Simulation summary

- Au2AgIn2Sn (P-4m2): LAK (remark: doubtful: it includes the strain energy of another functional's geometry) formation energy -0.09 eV per atom
- HgZn5S4Te2 (Cm): DFT-PBEsol bulk modulus 63 GPa
- CN<sub>2</sub>NbTa<sub>2</sub> (Pm): PET-OMAD-S (machine-learned potential) bulk modulus 283 GPa
- Cs2TeN2 (R-3m): SCAN theoretical band gap 1.47 eV
- CsCl-type InPd, ε<sub>biax</sub> = +2% in the (111) plane, all other strains zero: DFT-HSE06 theoretical band gap 0.00 eV; vs expt.: unstrained InPd (B2, Pm-3m): band gap 0 eV (a metal, no gap)
- Ge<sub>3</sub>Ni<sub>2</sub>O<sub>8</sub> (C2/m): DFT-HSE06 magnetic moment 0.31 μB per atom
- CCs<sub>4</sub>N<sub>4</sub>Si (C2/m): PBEsol+D3(BJ) (remark: doubtful: it includes the strain energy of another functional's geometry) formation energy -0.54 eV per atom
- SrMgNiGa (R3m): r2SCAN-L formation energy -0.25 eV per atom
- Ti3Ru4Al (Pmmm): LAK (remark: doubtful: it includes the strain energy of another functional's geometry) formation energy -0.88 eV per atom
- AsGaNa (C2/m), pressure: 6 GPa: DFT (LDA) lowest optical phonon at the zone centre (negative if imaginary) 78.87 cm⁻¹
- Cu2In2SeSTe2 (C2): DFT-HSE06 volume 26.7 Å³ per atom
- Cr<sub>3</sub>Sb<sub>8</sub>W (P422): DFT-r2SCAN lattice constant a 6.625 Å, lattice constant c 5.975 Å, density 8.320 g/cm³, mean distance to the nearest neighbour 2.875 Å, shortest distance from Cr to its first shell of neighbours 2.897 Å, longest distance from Cr to its first shell of neighbours 2.988 Å
- F<sub>6</sub>InMnV (P312): rMGGAC theoretical band gap 0.80 eV
- MgO2 (Pa-3), -3% biaxial strain in the (001) plane: HISS (remark: without LO-TO splitting) highest zone-center phonon 1072 cm⁻¹
- MgHgO2 (R-3m): TM volume 13.3 Å³ per atom
- Ba2Sn3O8 (C2/m), -0.75% biaxial strain in the (001) plane: rigid-ion Morse (force field) lowest optical phonon at the zone centre (negative if imaginary) 81.34 cm⁻¹
- Y2CoRu3P4 (C222): DFT-HSE06 (remark: without LO-TO splitting) highest zone-center phonon 447 cm⁻¹
- chalcopyrite As<sub>2</sub>CdGe: DFT (LDA) volume 24.3 Å³ per atom
- Mn<sub>2</sub>OsSn (F-43m): DFT (LDA) (remark: doubtful) formation energy 0.25 eV per atom
- ScW2B6 (P6/mmm): DFT-r2SCAN formation energy -0.48 eV per atom
- AlCo<sub>3</sub>GaSr (P6<sub>3</sub>/mmc): DFT-PBEsol density of states within about 0.4 eV of the Fermi level 1.120 states/eV per atom, spin polarisation near the Fermi level -53.00 %, shear modulus (Hill average) 60.56 GPa, Young's modulus (Hill average) 154.4 GPa, highest zone-centre vibration of the computed cell 387.3 cm⁻¹, largest spin moment on one atom 0.806 μB
- BaSrCa2O2S2 (P3m1): MACE-MPA-0 (machine-learned potential) formation energy -2.38 eV per atom
- MgPd2Ag (P4/mmm): DFT (LDA) volume 15.0 Å³ per atom
- Al<sub>4</sub>AsPSb<sub>2</sub> (R3m): DFT-HSE06 volume 25.4 Å³ per atom
- monoclinic Ga<sub>2</sub>S<sub>3</sub>: DFT-PBEsol volume 21.3 Å³ per atom; vs expt.: volume 21.34 Å³/atom (294 K, diffraction)
- Cu2GeSTeSe (P21), on the lattice of Cu2SnSTeSe: AM05 (remark: doubtful: the gap is so narrow that the bands may be crossed or inverted) theoretical smallest direct gap 0.108 eV
- Sn<sub>2</sub>Zn (Fm-3m): DFT-PBEsol formation energy 0.05 eV per atom
- CuNaSe (Cmcm): r2SCAN+D3(BJ)-ATM (remark: without LO-TO splitting) highest zone-center phonon 314 cm⁻¹
- CuGa<sub>2</sub>LiSe<sub>4</sub> (I-42m), +1% [100] uniaxial strain, lateral dimensions fixed: BEEF-vdW energy relative to the unstrained cell 0.453 meV/atom, uniaxial stress, positive in tension 0.651 GPa
- MgBi2Te4 (R-3m): rVV10 volume 33.6 Å³ per atom
- AlHgScZn (F-43m), at the lattice parameters of ScAgZnAl: DFT-PBEsol density of states within about 0.2 eV of the Fermi level 0.274 states/eV per atom, mean Fermi velocity 4.724 10⁵ m/s
- TaWGeSi3 (P4mm), -0.8% biaxial strain in the (100) plane: PET-MAD-S 1.6 (machine-learned potential) (remark: without LO-TO splitting) highest zone-center phonon 370 cm⁻¹